Task: estimate the Boltzmann equation in the hybrid HSE06 result for triclinic Cu3ZnV4O14 (#1) (remark: without scattering by spins).
Answer: lattice thermal conductivity anisotropy ratio κ_max/κ_min at 300 K (BTE, HSE06) 2.37, lowest directional lattice thermal conductivity at 300 K from the Boltzmann transport equation with HSE06 0.97 W/m·K and directionally averaged HSE06 κL at 300 K 1.79 W/m·K

Task: estimate the vdW-DF3-opt2 result for tetragonal CaRuB (#129).
Answer: average volume per atom 20.8 A^3/atom

Q: What does r²SCAN, with HSE06's ε∞ give for Zr15VO32 (P1)?
A: The highest phonon frequency at Γ with the non-analytical term correction is 820 cm⁻¹.

Q: What does r²SCAN give for the trigonal Sc2Pd3Ga(10-13) surface (#164)?
A: The γ_surf is 1.26 J/m2.

Q: What does r²SCAN give for monoclinic Sc2HfSe4 (#12)?
A: The formation energy from the elements is -1.73 eV atom⁻¹.

Experimentally, Ta2O5 (Pmmm) has a volume of 12.73 Å³/atom (diffraction).
Task: estimate the r²SCAN result for B-tantalum pentoxide (nonmagnetic calculation).
Answer: average volume per atom 12.0 A^3/atom

Q: What does r²SCAN give for the orthorhombic Ti3Zn2Ga(151) surface (#65)?
A: The γ_surf is 1.90 J/m2.

Q: What does AMSET (on r²SCAN's bands) give for monoclinic LaGaSe2 (#6)?
A: The μn (photodiode) is 51.0 cm2/V·s and the photodiode hole mobility μh is 81.7 cm2/V·s.

Task: estimate the r²SCAN+U result for the 2H-barium nickelate(30-31) surface (#194) (nonmagnetic calculation) (remark: may be polar).
Answer: γ_surf 1.09 J/m2

Q: What does the Boltzmann equation for a metal (r²SCAN, scaled by Ziman's formula, with PBEsol's spin-orbit correction) give for orthorhombic Ta4W3Ru (#47)?
A: The r2SCAN Ziman electron-phonon resistivity at 77 K, SOC-corrected where applicable is 1.14 μΩ-cm.

Measurements on ZrO2 (phase not stated) find a bulk modulus of 212 GPa.
Task: estimate the r²SCAN+rVV10 result for tetragonal zirconia (ZrO2) (#137).
Answer: B0 196 GPa

Q: What does Boltzmann equation in PET-MAD, on a structure that the potential relaxed and DFT didn't give for orthorhombic Ca3B2O6 (#58) (temperature: 300)?
A: The wave-like tunneling fraction of κL at 300 K from the Boltzmann transport equation with a machine learning potential is 5.23 %, the four-phonon scattering fraction for heat-carrying phonons at 300 K (BTE, MLIP) is 6.3 %, the phonon mean free path at 50% cumulative lattice thermal conductivity at 300 K (BTE, machine-learning potential) is 25.5 nm, the a-axis lattice thermal conductivity at 300 K (BTE, machine-learned potential) is 7.16 W/m·K, the MLIP-based phonon thermal conductivity in the b direction at 300 K from Boltzmann transport theory is 7.95 W/m·K and the lattice thermal conductivity along the c axis at 300 K (BTE, MLIP) is 5.77 W/m·K.

Measurements on Bi2Te2Se (R-3m) find a thermal conductivity of 1.35 W/(m K) (in the basal plane, 300 K, less the electrons' part, lattice part) and a thermal conductivity of 1.56 W/(m K).
Q: What does r²SCAN+rVV10 give for rhombohedral Bi2Te2Se (#166)?
A: The κph,a (300 K, r2SCAN BTE) is 2.45 W/m·K, the κL along b at 300 K (r2SCAN, phonon BTE) is 2.45 W/m·K, the lattice thermal conductivity along the c axis at 300 K (BTE, r2SCAN) is 0.72 W/m·K, the cutoff MFP giving half of the total lattice thermal conductivity at 300 K by the BTE with the r2SCAN meta-GGA is 40.1 nm, the Tr(κL)/3 of the isotopically pure material at 300 K (BTE, r2SCAN functional) is 1.88 W/m·K and the proportion of heat-carrying phonon scattering due to four-phonon interactions in an r2SCAN BTE calculation at 300 K is 8.0 %.

Experimentally, Ca2GeO4 (Pnma) has a density of 3.53 g/cm³ (γ, olivine type).
Q: What does HSE06 give for Ca2GeO4 (Pnma)?
A: The theoretical smallest direct band-gap energy Eg,dir is 5.57 eV, the theoretical band gap with SOC is 5.46 eV, the volumetric mass density is 3.54 g/cm³ and the energy above the lowest-energy combination of other phases is -44 meV per atom.

Task: estimate the Boltzmann equation in r²SCAN+U, with V's mass set to 92.9 result for Mg30FeVO32 (P4/mmm) (temperature: 300, mass of: V, mass: 92.9).
Answer: average phonon linewidth-to-frequency ratio at 300 K from the r2SCAN+U Boltzmann transport equation with the mass of one element modified 0.83 %, four-phonon scattering fraction for heat-carrying phonons at 300 K (BTE, r2SCAN+U, one element's mass changed) 3.5 % and mean free path Λ50 at which the normalised cumulative κ_lat reaches 0.5 (r²SCAN+U BTE, one element's mass modified, T = 300 K) 179.1 nm

Q: What does Boltzmann equation in r²SCAN, with Al's mass set to 150 give for chalcopyrite copper aluminum disulfide (#122) (temperature: 300, mass of: Al, mass: 150.0)?
A: The relative coherence contribution to the lattice thermal conductivity at 300 K (BTE, r2SCAN, one element's mass changed) is 0.88 %, the 4-phonon to total scattering rate ratio τ_4ph⁻¹/τ_tot⁻¹ for heat-carrying modes with one element's mass rescaled (phonon BTE, r2SCAN, 300 K) is 18.8 %, the κ-weighted median phonon MFP at 300 K with mass substitution on one element (Boltzmann transport, r2SCAN meta-GGA) is 365.7 nm, the κph,a (300 K, r2SCAN BTE, modified mass for one atomic species) is 12.59 W/m·K, the r2SCAN lattice thermal conductivity κ_lat in the b direction at 300 K from the Boltzmann transport equation with one element's mass altered is 12.59 W/m·K and the phonon thermal conductivity in the c direction at 300 K from the BTE with r2SCAN force constants and one element assigned a different mass is 14.19 W/m·K.

Task: estimate the r²SCAN result for Cs2ZrSe3 (Cmcm).
Answer: B0 21 GPa

Task: estimate the r²SCAN result for hexagonal YNb6Sn6 (#191).
Answer: net magnetization 0.00 μB per atom

In the lab, MnTe (F-43m) shows a Young's modulus of 34 GPa (film, nanoindentation on the).
Q: What does r²SCAN give for hexagonal manganese telluride?
A: The shear modulus μ is 25 GPa and the Young's modulus of elasticity is 65 GPa.

Task: estimate the GW (G0W0@r²SCAN) result for monoclinic Sb2AsS2 (#12) (start: r²SCAN).
Answer: theoretical bandgap 0.65 eV

Task: estimate the the Boltzmann equation for a metal (r²SCAN, scaled by Ziman's formula, with PBEsol's spin-orbit correction) result for LaHfPd6 (P4/mmm).
Answer: r2SCAN Ziman electron-phonon resistivity at 77 K, SOC-corrected where applicable 1.71 μΩ-cm

Q: What does phonons alone in r²SCAN, at 300 K give for tetragonal CaAu2Si2 (#139)?
A: The electron MFP at 300 K is 11.6 nm.

Q: What does r²SCAN, with independent particles give for tetragonal LaScSi (#139)?
A: The film k at 365 nm is 2.18 and the n (film, λ = 365 nm) is 2.32.

Q: What does r²SCAN give for monoclinic CoIn2Si2 (#12)?
A: The shear modulus μ is 21 GPa and the Young's modulus of elasticity is 58 GPa.